Simulation summary

AsPRh2Zr2 (space group #115) / DFT (r2SCAN) / lattice constant a: 4.253 Å / lattice constant c: 6.019 Å / density: 7.536 g/cm³ / mean distance to the nearest neighbour: 2.599 Å
CaAg3Ga2 (space group P6/mmm) / BEEF-vdW (remark: doubtful: it includes the strain energy of another functional's geometry) / formation energy: -0.15 eV per atom
Pd2Sn2Sr (space group #12) / HSEsol / density of states within about 0.2 eV of the Fermi level: 0.350 states/eV per atom
alpha-PbO2-type GeO2 (space group #60) / rigid-ion Morse (force field) / volume: 9.3 Å³ per atom [expt.: GeO2 (P42/mnm): volume = 9.22 Å³/atom (diffraction)]
S3SeSn2 (space group #166) / B1WC / volume: 23.7 Å³ per atom
CdCu2SSe2SiTe (space group #8) / hybrid DFT (HSE06) / density: 5.253 g/cm³ / mean distance to the nearest neighbour: 2.330 Å / lattice constant a: 8.197 Å / lattice constant b: 8.163 Å / lattice constant c: 6.795 Å / β of the conventional cell: 125.5 °
PbSi3CGe3 (space group Pmm2) / hybrid DFT (HSE06) / volume: 20.2 Å³ per atom
L12 Rh3Ti, -1.5% uniaxial strain parallel to [111] / HSE03 / calculated band gap: 0.00 eV [expt.: unstrained Rh3Ti (Pm-3m): band gap = 0 eV (a metal, no gap)]
Mo4TiZr (space group #216) / DFT-PBEsol (remark: without LO-TO splitting) / highest zone-center phonon frequency: 351 cm⁻¹
Li2O (space group #136), Pnnm starting model / DFT (r2SCAN) / energy relative to the Fm-3m structure: 77.61 meV/atom
Cs2S3Si (space group #12) / DFT (r2SCAN) / static dielectric constant: 7.2
CNTaTi (space group #187) / DFT-PBEsol / transverse speed of sound in a polycrystal: 3.446 km/s / elastic Debye temperature: 524.0 K